formula, symmetry, case, theory, remark, result, lab value
Be1 Cu2 S4 Sn1, I4̄2m, -, PET-OMAD-S (machine-learned potential), -, C44 46.12 GPa; ν (Hill average) 0.317; isotropic aggregate VP 5.316 km/s; transverse wave speed cT in a polycrystalline solid 2.754 km/s; θD^el 350.8 K, -
Cs2ZnCl3F2, Amm2, -, PBEsol, doubtful: the cell and its end members may not have kept one structure, "energy of mixing ΔE_mix (reference states: Cs₂ZnF₅ and Cs₂ZnCl₅, both in space group P4/mmm) -0.149 meV per atom", -
As1 Br6 Cs1 Li2, R3̄, -, PBEsol, -, average electron effective mass 0.74 m0, -
CaInVF6, P312, -, HSEsol, -, C33 29.07 GPa; C44 8.80 GPa; largest local spin magnetic moment μ_spin 1.645 Bohr magnetons; ν (Hill average) 0.362; isotropic aggregate VP 3.702 km/s; transverse wave speed cT in a polycrystalline solid 1.720 km/s, -
As1 Be1 K2 P1 Rb2, R3m, "ε_[112̄0] = -1%, uniaxial", PBEsol, doubtful, total (electronic + ionic) dielectric constant 8.5, -
Al1 Mo1 V4, P4/mmm, -, PET-MAD-S 1.6 (machine-learned potential), -, softest optical mode frequency at q = 0 (negative if unstable) 104.0 cm-1, -
Cu2 Mn1 Pt1, I4/mmm, "ε_[110] = +4.5%, uniaxial", PBEsol, -, total magnetic moment per atom 1.02 Bohr magnetons per atom, -
C1 Ge1 Si3 Sn5, Cm, 1.5 GPa, optB88-vdW, -, calculated band gap 0.00 eV, -
F2 N2 O6 Zr1, P3̄m1, -, AK13, doubtful, harmonic average of the effective mass of holes over crystal directions 3.139 m0, -
ZrAgGa, I4mm, -, MACE-MPA-0 (machine-learned potential), -, B0 101 GPa, -
Lu2S2Se, Immm, -, rev-vdW-DF2, -, formation energy -2.12 eV atom⁻¹, -
In1 Pd1, P6₃/mmc, -, WC, -, atomic volume 20.3 Å3/atom, -
ScHfMo4, F-43m, at 10 GPa, optB88-vdW, -, atomic volume 17.2 Å3/atom, -
β-CoGa, -, +1% biaxial strain parallel to (111), PBEsol, -, calculated band gap 0.00 eV, -
Ag2 Cs1 Rb1 Se2, P4mm, cell parameters taken from CsRbNa₂Se₂, r2SCAN, -, mean nearest-neighbour distance 3.085 angstrom; average Ag-site bond length (4 nearest neighbors) 2.852 angstrom, -
SrSc2Se4, Fd-3m, on the lattice of SrLu2Se4, B1WC, -, calculated band gap 2.69 eV, -
B4 Co2 La1 Ru2 Y1, C222, "ε_[100] = +1.5%, uniaxial", CHGNet 0.3.0 (machine-learned potential), without LO-TO splitting, highest Γ-point phonon frequency 533 cm-1, -
B1 C1 Co2 In2 Ni4, I4/mmm, cell parameters taken from Ir₂Ni₄In₂BC, optB88-vdW, -, calculated band gap 0.00 eV, -
wurtzite CdS, P63mc, +1% uniaxial strain along [0001], r2SCAN, -, atomic volume 25.5 Å3/atom, unstrained CdS (P63mc): volume = 25.12 Å³/atom (diffraction)
Ta4TiVN6, P-6, -, r²SCAN+SOC, -, density of states N(E) averaged over approximately EF ± 0.4 eV 0.167 states/eV per atom, -
Ag1 Ca1 Ga1 Pd1, R3m, -, r2SCAN, -, ρph(300 K) in the ab plane 13.63 μΩ-cm; c-axis electron-phonon resistivity at 300 K 49.12 μΩ-cm; electron-phonon coupling constant λ 0.634; electron mean free path at 300 K 6.062 nm, -
Ca1 Se1 Sn1 Te1, Pmm2, cell parameters taken from SrSnSeTe, HSEsol, -, calculated band gap 0.69 eV, -
Ag2 Cu3, R3̄m, -, PBEsol, -, "ρλ perpendicular to the c-axis 9.485 10⁻¹⁶ Ω m²; bulk resistivity × MFP, c direction 12.56 10⁻¹⁶ Ω m²; ν (Hill average) 0.335; isotropic aggregate VP 4.491 km/s; transverse wave speed cT in a polycrystalline solid 2.236 km/s; θD^el 305.8 K", -
La1 Ni1 Pd1 Zn1, R3m, -, WC, -, atomic volume 18.8 Å3/atom, -